First-principles data

Formula  Symmetry  System  Theory  Result  measured
Al$_2$PAs  R3m, no. 160  -  TM  E$_f$ -0.46 eV atom⁻¹  -
ε-indium(II) selenide  P-6m2, no. 187  -  HSE06+D3  unit cell dimension a 4.029 angstrom; c lattice constant 17.11 angstrom; volumetric mass density 5.352 g/cm3; ⟨d$_{NN}$⟩ 2.640 angstrom; min. Se–1NN distance 2.639 angstrom; largest Se–ligand distance in the first coordination shell 2.640 angstrom  a = 4.005, c = 16.64 Å (X-ray diffraction); InSe (phase not stated): density = 5.55 g/cm³
NbPtS$_2$Se$_2$  P-3m1, no. 164  -  HSE06+D3(BJ)  N(E) within ~0.2 eV of E$_F$ 0.340 states/eV per atom; Voigt–Reuss–Hill shear modulus 33.37 GPa; VRH-averaged elastic modulus E 83.36 GPa; C11 155.0 GPa; C12 52.42 GPa; C13 26.90 GPa  -
Nb-Pd-Pt compound NbPdPt  I4mm, no. 107  -  WC  volume per atom 15.9 Å3/atom  -
Ca-Sn compound CaSn$_2$  P-3m1, no. 164  uniaxially strained by +3% along [11-20]  r2SCAN  unit cell dimension a 4.471 angstrom; c lattice constant 5.194 angstrom; volumetric mass density 5.020 g/cm3; ⟨d$_{NN}$⟩ 3.007 angstrom; min. Ca–1NN distance 3.250 angstrom; largest Ca–ligand distance in the first coordination shell 3.267 angstrom  -
Sn$_3$S$_5$Te  P31m, no. 157  -  r2SCAN+D3(BJ)  theoretical bandgap energy 1.24 eV  -
titanium zirconium niobium silicide (TiZrNb$_2$Si$_2$)  I4mm, no. 107  -  N12  theoretical bandgap energy 0.00 eV  -
SiS2-type beryllium dibromide  -  -  HSE06+D3(BJ)  theoretical bandgap energy 6.60 eV  -
zinc cadmium oxide (ZnCdO$_2$)  P4/mmm, no. 123  uniaxially strained by +2.4% along [001]  vdW-DF2  volume per atom 13.0 Å3/atom  -
zirconium niobium tantalum germanide (ZrNbTa$_2$Ge$_2$)  P4mm, no. 99  -  HSE06  volume per atom 17.8 Å3/atom  -
InGaN2  R3m  +2% biaxial strain in the (0001) plane, other dimensions held  r2SCAN  strain energy 11.68 meV/atom; average in-plane stress (tensile positive) 6.865 GPa  -
full-Heusler MnCo$_2$Sn  -  uniaxially strained by -3% along [110]  PBEsol  N(E) within ~0.2 eV of E$_F$ 0.327 states/eV per atom; Fermi velocity averaged over the Fermi surface 5.310 10⁵ m/s; spin polarization around the Fermi energy 82.86 %; largest atomic spin magnetic moment 3.121 μ_B; strain energy 8.569 meV/atom; axial stress under uniaxial loading (tensile positive) -7.110 GPa  unstrained MnCo2Sn (L2_1, Fm-3m): ordered moment = 3.6 μB (for Mn)
hafnium gallium carbide (Hf$_5$Ga$_2$C$_3$)  R-3m, no. 166  at p = 8 GPa  r2SCAN  N(E) within ~0.2 eV of E$_F$ 0.216 states/eV per atom  -
Sc-Pd-Ga compound ScPdGa  Cmcm, no. 63  -  PBEsol  volume per atom 16.9 Å3/atom  -
K2CaZrS4  P2/m  -  HSE06  volumetric mass density 2.821 g/cm3; ⟨d$_{NN}$⟩ 2.757 angstrom; unit cell dimension a 6.937 angstrom; b lattice parameter 3.936 angstrom; c lattice constant 7.616 angstrom; conventional unit cell angle β 107.1 deg  -
scandium titanium ruthenium nitride (ScTi$_2$RuN)  I4/mcm, no. 140  -  r2SCAN  volumetric mass density 5.959 g/cm3; ⟨d$_{NN}$⟩ 2.220 angstrom; unit cell dimension a 5.649 angstrom; c lattice constant 8.934 angstrom; average nearest-neighbor distance at the 8-coordinate Ru site 2.751 angstrom  -